Simulation summary

PbSi4C5 in I-4m2 by GFN1-xTB (tight binding) → bulk modulus 183 GPa
c-BP, -2% axial strain in the [110] direction by HSE06 → calculated smallest direct gap 4.042 eV, energy relative to the unstrained cell 6.234 meV/atom, uniaxial stress, positive in tension -8.614 GPa; vs expt.: BP (F-43m): smallest direct gap = 4.25 eV (film, photo- and electroreflectance)
ordered Mg₀.₅Cd₀.₅Se₀.₇₅S₀.₂₅ in Pmm2 by PBEsol → electron effective mass 0.24 electron masses
ZnSnO₃ in R32 by r2SCAN (remark: without LO-TO splitting) → highest zone-center phonon 675 cm⁻¹
Ta₃Ru₄Al in Cmmm by SevenNet-0 (machine-learned potential) → shear modulus (Hill average) 39.51 GPa, Young's modulus (Hill average) 112.3 GPa, Poisson's ratio (Hill average) 0.421, longitudinal speed of sound in a polycrystal 4.693 km/s, transverse speed of sound in a polycrystal 1.731 km/s, elastic Debye temperature 235.5 K
Sr₃Sc₂O₅S in P4/mmm by r2SCAN (remark: doubtful) → electron effective mass 0.66 electron masses
orthorhombic LaTaO₄ by B3PW91 → calculated band gap 5.20 eV
HfRuI6 in P-31m by HSE06+D3 → lattice constant a 7.363 Å, lattice constant c 6.458 Å, density 5.700 g/cm³, mean distance to the nearest neighbour 2.727 Å, mean distance from I to its 2 nearest neighbours 2.764 Å
Cs₂TlVSe₄ in I4̄2m, -1.5% axial strain in the [110] direction by LDA → volume 31.9 Å³ per atom
BiSb₃S₆ in Cm, P = 0.5 GPa by HSE06+D3(BJ) → calculated smallest direct gap 1.006 eV
CsRb₂TlCl₄ in I4/mmm by PET-OMat-S+D3(BJ) (machine-learned potential) → volume 36.7 Å³ per atom
CdZn₂S₃ in Cmc2₁ by PBEsol → volume 20.9 Å³ per atom
La2Mn2O3Te2 in I4/mmm, -1.6% biaxial strain in the (100) plane by PBEsol → energy relative to the unstrained cell 3.930 meV/atom, mean in-plane stress, positive in tension -2.161 GPa
LaIrCu in P6̄m2 by r2SCAN → formation energy -0.43 eV per atom
Hf₃ZrTi₂Au₃Cu₃ in Cmm2, +2.4% [001] uniaxial strain, lateral dimensions fixed by HISS → density of states within about 0.4 eV of the Fermi level 0.415 states/eV per atom, energy relative to the unstrained cell 6.440 meV/atom, uniaxial stress, positive in tension 4.716 GPa
TiCu₂Zn in Fm3̄m by LDA → volume 12.4 Å³ per atom
NaLi₂N₉ in C2/m by PBEsol (remark: doubtful) → hole mass (harmonic mean over directions) 2.082 m_e
wakefieldite (YVO₄) by PET-OMat-S (machine-learned potential) → mean lattice thermal conductivity at 300 K 7.013 W/(m K), lattice thermal conductivity across the c axis at 300 K 5.862 W/(m K), lattice thermal conductivity along the c axis at 300 K 9.317 W/(m K), mean lattice thermal conductivity at 300 K with a single isotope of each element 7.025 W/(m K); vs expt.: thermal conductivity = 9.5 W/(m K) (single crystal, along c, undoped, approximate literature average), thermal conductivity = 8.9 W/(m K) (in the basal plane, 295 K, quasi-one-dimensional flash method)
half-Heusler ScAuSn by PET-OMAD-S (machine-learned potential) → volume 22.0 Å³ per atom; vs expt.: volume = 22.04 Å³/atom (diffraction)
Cd₂Y in Fd3̄m, at the lattice parameters of Mg₂Y by MS2 → density of states within about 0.2 eV of the Fermi level 0.951 states/eV per atom
Li₂RaPbSe₄ in I4̄2m, at the lattice parameters of Li₂RaGeSe₄ by r2SCAN (remark: without LO-TO splitting) → highest zone-center phonon 326 cm⁻¹
Ta₂VN₃ in Amm2 by PBEsol → density of states within about 0.2 eV of the Fermi level 0.113 states/eV per atom, shear modulus (Hill average) 252.4 GPa, Young's modulus (Hill average) 611.0 GPa, Poisson's ratio (Hill average) 0.210, longitudinal speed of sound in a polycrystal 7.369 km/s, transverse speed of sound in a polycrystal 4.464 km/s
LiYPdSi in F4̄3m by TASK → calculated smallest direct gap 1.114 eV
Ba₂SrMn₂O₈ in R3̄m by r2SCAN (remark: doubtful: the cell and its end members may not have kept one structure) → energy of mixing from Ba3Mn2O8 and Sr3Mn2O8 in the R-3m structure 13.41 meV/atom
SiGe in P-3m1, +1.5% biaxial strain in the (0001) plane, other dimensions held by Tersoff (force field) → energy relative to the unstrained cell 6.332 meV/atom, mean in-plane stress, positive in tension 3.079 GPa
Au2InScSe3S in P1 by r2SCAN-L (remark: doubtful: it includes the strain energy of another functional's geometry) → formation energy -0.71 eV per atom
MgSc2CSb in P4/mmm by BEEF-vdW → formation energy -0.61 eV per atom
Ca2Pd3In in R-3m by rVV10 → formation energy -0.71 eV per atom
ordered Ti₀.₅Zr₀.₅S₂ in Cm by rVV10 → volume 21.7 Å³ per atom
Ba3GeSe5 in I4/mcm by r2SCAN → hole mass (harmonic mean over directions) 0.600 m_e
Ag₂CuAl in P4mm by r2SCAN → volume 15.1 Å³ per atom
Ba₅SrS₂Se₄ in C2/m by HSE06 → volume 34.3 Å³ per atom